With r2SCAN, we obtain for CoCu7 in P21/m (remark: doubtful) an atomic volume of 11.4 Å^3/atom.

Calculations on a neutral Mo antisite on the W site (Mo_W) in MoRuVW in F-43m (32-atom supercell, elemental reference states) with r2SCAN yield an energy of formation of 0.05 eV.

Calculations on a (11-20)-oriented O3ScV surface in R-3 (7.7 Å thick) with r2SCAN yield an electronic DOS in a window of about ±0.2 eV centered on the Fermi energy of 0.257 states/eV per atom, a spin polarization ratio near the Fermi energy of 100 % and a largest atomic spin magnetic moment of 1.925 μ_B.

With r2SCAN, we obtain for B2 SeTh an atomic volume of 24.6 Å^3/atom. As measured, SeTh (Fm-3m) has a volume of 25.19 Å³/atom (diffraction).

With r²SCAN+SOC, we obtain for Hf2Ga2Al in Fdd2 (remark: doubtful: it includes the strain energy of another functional's geometry) a ΔH_f of -0.57 eV/atom.

Calculations on a (100)-oriented O3SZn4 surface in I-42m (9.6 Å thick) with r2SCAN yield an electron affinity of 4.31 eV.

Calculations on In2PPt8 in P4/mmm with r2SCAN yield a cell parameter a of 3.971 Å and a unit cell dimension c of 11.10 Å. Measurements on it find a = 3.95, c = 11.02 Å (tetragonal).

With B3LYP, we obtain for a Cl dopant on an O site (Cl_O) (site 1 of 2) in Ca2Na3O6Ta in Fddd (on 1 of 12 sublattice sites) (remark: doubtful: differences from other cells or methods may come from unequal k-meshes, smearings or other settings) a largest atomic spin magnetic moment of 0.436 μ_B.

With PBEsol, we obtain for a (10-11)-oriented Mo3Nb2 surface in R-3m (11.2 Å thick) a γ_surf of 3.31 J/m^2.

Calculations on an O dopant on a S site (O_S) (site 1 of 4) in Hf4S4Se3Te in P3m1 (on 1 of 12 sublattice sites) with r²SCAN+D3(BJ) yield an electronic DOS in a window of about ±0.4 eV centered on the Fermi energy of 0.149 states/eV per atom.

Calculations on a neutral Mg antisite on the Ag site (Mg_Ag) in Ag2Mg3Y3Zn in P31m (27-atom supercell, elemental reference states) with PBEsol yield an energy of formation of 1.00 eV.

Calculations on a neutral Sn antisite on the In site (Sn_In) in Ag5InSn in C2/c (periodic cell with 28 atoms) with HSEsol yield an electronic DOS in a window of about ±0.4 eV centered on the Fermi energy of 0.231 states/eV per atom.

With rVV10, we obtain for UNI in P4/nmm an atomic volume of 24.5 Å^3/atom. Experimentally, UNI (P4/nmm) has a volume of 24.43 Å³/atom (diffraction).

With vdW-DF2, we obtain for a (11-20)-oriented F6Li2Zr surface in P-31m (7.5 Å thick) an ionization potential (IP) of 8.13 eV.

Calculations on an In dopant on an Au site (In_Au) (3-fold site) in Au6Ge3Sr2 in P31m (on 1 of 18 sublattice sites) with PBEsol yield an electronic DOS in a window of about ±0.4 eV centered on the Fermi energy of 0.378 states/eV per atom.

With PBEsol, we obtain for CaGeO7SiZr in P1 (remark: doubtful) a m_h* (harmonic average over directions) of 3.117 m_e.

With r²SCAN+SOC, we obtain for Pd2Ag7 in P-31m (remark: doubtful) an electronic DOS in a window of about ±0.2 eV centered on the Fermi energy of 0.323 states/eV per atom.

With r2SCAN, we obtain for the (001) surface of HfRhAs in Pnma (11.3 Å film) a calculated bandgap of 0.00 eV.

With PBEsol, we obtain for a (110) surface slab of FeGeMn2 (slab thickness of about 8 Å) (remark: doubtful) a cell parameter a of 3.983 Å, a lattice constant b of 5.633 Å, an average nearest-neighbor distance of 2.382 Å and a vertical distance between the top and bottom atoms of 6.309 Å.

With HSE06, we obtain for a neutral Mo-on-Ti antisite in TiMoSi in Pnma (24-atom cell) an electronic DOS in a window of about ±0.4 eV centered on the Fermi energy of 0.429 states/eV per atom.

With LDA+U, we obtain for a (11-20)-oriented Mg2S3Te2Zn3 surface in R3m (8.2 Å thick) (remark: doubtful: it includes the strain energy of another functional's geometry) a γ_surf of 0.45 J/m^2.

With r2SCAN, we obtain for Ba4Mg2AsO5 in C2 (close pair) a cell parameter a of 5.924 Å, a lattice constant b of 11.44 Å, a unit cell dimension c of 14.23 Å and a shortest As–As distance of 2.990 Å.

Calculations on Sc4Zr in I4/m with HSE06 yield an electronic DOS in a window of about ±0.2 eV centered on the Fermi energy of 1.000 states/eV per atom.

Calculations on Ca2GeNi2 in C2/c with HSE06 (remark: doubtful: it includes the strain energy of another functional's geometry) yield a ΔH_f of -0.40 eV/atom.

With HISS, we obtain for a (10-10)-oriented GeLa2Rh3 surface in P63/mmc (9.7 Å thick) an electronic DOS in a window of about ±0.2 eV centered on the Fermi energy of 0.457 states/eV per atom.

Calculations on a B dopant on a Ga site (B_Ga) (site 2 of 2) in CaGa4O7 in C2/c (on 1 of 16 sublattice sites) with r2SCAN yield a substitution energy of -0.53 eV.

With PBEsol, we obtain for S substituting for P (site 1 of 8) in In3Al5P8 in R3m (1 in 24) a calculated maximum gap around the Fermi energy of 0.927 eV and a calculated E_gap (HOMO-LUMO) of 0.000 eV.

With HSE06, we obtain for a Sb dopant on a Ga site (Sb_Ga) in NaCl-type GaTe (on 1 of 16 sublattice sites) (remark: doubtful) a substitution energy of 0.60 eV.

Calculations on a (110)-oriented Co4GaSc5 surface in P4/mmm (4.4 Å thick) with HSEsol (remark: doubtful) yield a WF of 3.45 eV.

With r2SCAN, we obtain for a Zr dopant on a Hf site (Zr_Hf) in HfO8Si2Ti in Pm (on 1 of 4 sublattice sites) (remark: doubtful: it includes the strain energy of another functional's geometry) a substitution energy of 0.65 eV.

Calculations on the (100) surface of Ru6Pt in C2/m (4.4 Å film) with PET-OMAD-S (machine-learned potential) yield a γ_surf of 2.68 J/m^2.

With PBEsol, we obtain for an O dopant on a F site (O_F) (site 1 of 6) in AgF6Pd in P-1 (on 1 of 36 sublattice sites) (remark: doubtful: the average over energy may be far from the value at the Fermi level itself, and can even change the other way) an electronic DOS in a window of about ±0.4 eV centered on the Fermi energy of 0.561 states/eV per atom.